At the r²SCAN+D3(BJ) level, C₈H₁₂N₄ in P1̄ (at 1 GPa) shows a volume per atom of 8.6 Å³ per atom. As measured, C8H12N4 (P-1) at ambient pressure has a volume of 9.86 Å³/atom (183 K, diffraction).
At the HSE06+D3(BJ) level, SbO₂IF₈ in P2₁/c (at 2 GPa) shows a volume per atom of 12.8 Å³ per atom. Experiment gives SbO2IF8 (P21/c) at ambient pressure a volume of 14.60 Å³/atom (diffraction).
At the GFN1-xTB (tight binding) level, In₂Al₅P₄As₃ in R3m shows a volume per atom of 22.8 Å³ per atom.
At the r2SCAN level, NaScO₂ in P6₃/mmc shows a volume per atom of 11.8 Å³ per atom. In experiments on NaScO2 (R-3m), the volume is 11.77 Å³/atom (diffraction).
At the LDA level, WAlO4 in C2/m shows a volume per atom of 9.7 Å³ per atom. Experimentally, it has a volume of 9.78 Å³/atom (diffraction).
According to HSE06, TiRh₇ in Fm3̄m (-1% biaxial strain in the (110) plane) has a volume per atom of 13.4 Å³ per atom.
At the rVV10 level, C₂₀H₁₈F₂N₂O₄ in P1̄ shows a volume per atom of 8.7 Å³ per atom.
At the GFN1-xTB (tight binding) level, Ti₄CN₃ in Cmmm (-0.8% uniaxial strain along [010]) shows a volume per atom of 9.3 Å³ per atom.
At the PBEsol level, RuPt2PdSi4 in Pm shows a volume per atom of 14.5 Å³ per atom.
At the HSE06 level, BeNaAgSiSe4 in I-4 (I-4 order with 33% unlike pairs) shows a volume per atom of 23.3 Å³ per atom.
According to r²SCAN+D3(BJ), fcc Ar in Fm3̄m (remark: doubtful: two programs disagree under rVV10) has a volume per atom of 37.1 Å³ per atom.
At the PBEsol level, CeCuHf₂N₄ in Cmcm (+1.6% biaxial strain in the (001) plane) shows a volume per atom of 12.2 Å³ per atom.
At the r2SCAN level, TiV₃C₃ in R3m (-1.5% biaxial strain in the (0001) plane) shows a volume per atom of 10.0 Å³ per atom.
At the MACE-MPA-0 (machine-learned potential) level, MgIrRuMnC in Pmmm (remark: not the ground state) shows a volume per atom of 13.1 Å³ per atom.
At the r²SCAN+D3(BJ) level, C₂HgN₂Se₂ in P2₁/c shows a volume per atom of 21.2 Å³ per atom.
According to LDA, ordered Zr₀.₅Ti₀.₅Ir₃ in Fm3̄m (+1.6% uniaxial strain along [001]) has a volume per atom of 14.5 Å³ per atom.